ordered In0.25Al0.75As (space group P1) by DFT (PBEsol) -> volume 24 Å³/atom
CdZn2Te3 (cadmium zinc telluride) (space group Cmc21) by PET-OMat-S (machine-learned potential) (remark: without LO-TO splitting) -> highest zone-center phonon 168 cm-1
Ta2MoMn intermetallic (space group P4/mmm), (110) surface plane, 4.4 Å thick film by DFT (PBEsol) -> surface energy 2.9 J/m2
TiVO4 (titanium vanadium oxide) (space group P21/m) by PBEsol+DMFT -> largest lasting moment of a d shell in the paramagnet 0.931 μB, largest instantaneous moment of a d shell 1.577 μB
(010)-oriented Pt2BaAsSb surface (space group P21/m), 9.3 Å thick film by r2SCAN meta-GGA (remark: doubtful: the cells may differ in a second way, such as a distortion that only some of them made, so their differences needn't come from the stated change) -> surface energy 0.7 J/m2
Cd3Hg4STe6 (space group P1), In substituting for Hg (site 2 of 4), 1 in 8 by r2SCAN meta-GGA -> lattice constant a 4.586 Å, lattice constant b 7.981 Å, lattice constant c 13.71 Å, mean distance from the doped site to its 4 nearest neighbours 2.839 Å, change in volume per atom 1.259 %
L12 Ru3Nb, hafnium at the niobium position, 1 out of 8 by DFT (PBEsol) -> density of states within about 0.4 eV of the Fermi level 1.120 states/eV per atom
In7NP6 (space group Imm2) by DFT-LDA -> calculated gap between filled and empty levels 0.000 eV
ZrSnS3Se (space group Cm) by MACE-MPA-0 (machine-learned potential) (remark: doubtful: it includes the strain energy of another functional's geometry) -> formation energy -0.9 eV/atom
MgScHfFe (space group P4mm) by DFT (PBEsol) -> volume 19 Å³/atom
ordered GaP0.625Sb0.375 (space group R3), neutral gallium vacancy (next to 2 P and 2 Sb), 32-atom supercell, referenced to the pure elements by MACE-MPA-0 (machine-learned potential) -> formation energy 1.5 eV
ordered InP0.75Sb0.25 (space group Pmm2), arsenic at the phosphorus position (site 1 of 2), 1 out of 12 by r2SCAN meta-GGA -> lattice constant a 4.295 Å, lattice constant b 8.606 Å, lattice constant c 6.071 Å, mean distance from the doped site to its 4 nearest neighbours 2.654 Å, change in volume per atom 0.624 %
TiRh5 intermetallic (space group Cmmm), (100) surface plane, 5.7 Å thick film by HSE06 hybrid DFT -> work function 4.6 eV
GaIn2TeSe2 (space group Cm), two-dimensional crystal, 1-layer by HSE06+D3 -> mean distance to the nearest neighbour 2.620 Å, height between the outermost atoms 5.458 Å, lattice constant a 4.033 Å, lattice constant b 20.97 Å
TiRh2 (space group Cmmm), (010) surface, 11.8 Å film by PET-OMAD-S (machine-learned potential) -> surface energy 2.4 J/m2
VSe5 (space group Cmcm), sheet, 1 layer by MS-B86bl -> work function 4.3 eV
MgCdCu3Ga intermetallic (space group P63mc) by HSE06 hybrid DFT (remark: doubtful: it includes the strain energy of another functional's geometry) -> energy of mixing from Mg2Cu3Ga and Cd2Cu3Ga in the P63/mmc structure -19.31 meV/atom
Mn2PtNi9 intermetallic (space group Cmmm), neutral nickel vacancy (site 3 of 4), 24-atom simulation cell by HSE06 hybrid DFT -> density of states within about 0.4 eV of the Fermi level 0.250 states/eV per atom, spin polarisation near the Fermi level -24.62 %, net spin moment of the cell 32.58 μB, largest spin moment on one atom 4.042 μB
ordered BaZr0.5Ti0.5O3 (space group Fm-3m), lanthanum at the zirconium position, 1 out of 4 by HISS -> calculated widest gap near the Fermi level 3.927 eV, calculated gap between filled and empty levels 0.000 eV, largest spin moment on one atom 0.206 μB [experiment: undoped BaZr0.5Ti0.5O3 (alloy, Pm-3m): band gap 3.3 eV (diffuse reflectance)]
Ba2FeWO6 (barium iron tungsten oxide) (space group Fm-3m) by DFT (PBEsol) -> density of states within about 0.4 eV of the Fermi level 0.257 states/eV per atom, spin polarisation near the Fermi level -99.68 %, largest spin moment on one atom 3.583 μB [experiment: Ba2FeWO6 (I4/m): ordered moment 3.49 μB (for Fe, 10 K, neutron powder diffraction)]
Sc2ZnGa (space group Fm-3m), (110) surface, 7.0 Å film by r2SCAN meta-GGA -> calculated band gap 0.0 eV
WRu3Si2 (tungsten ruthenium silicide) (space group P4/mmm), (110) surface plane, 8.1 Å thick film by r2SCAN meta-GGA -> surface energy 2.4 J/m2
tetragonal SrTiO3 (space group I4/mcm), N substituting for O (6-fold site), 16.7% N by DFT-LDA -> net spin moment of the cell 0.932 μB, largest spin moment on one atom 0.456 μB
Mo3VSe7Te (space group Cm), I substituting for Se (site 3 of 5), 1 in 28 by r2SCAN+D3(BJ) -> lattice constant a 11.62 Å, lattice constant b 6.710 Å, lattice constant c 6.756 Å, mean distance from the doped site to its 3 nearest neighbours 2.718 Å, change in volume per atom 1.275 %